First-principles data

* tetragonal BiOBr (P4/nmm): HSE06 hybrid DFT calculated least direct gap 3.30 eV, calculated band gap with spin-orbit coupling 2.69 eV; vs experimental value: smallest direct gap 3.0 eV (293 K, optical absorption), band gap 2.83 eV (powder, diffuse reflectance)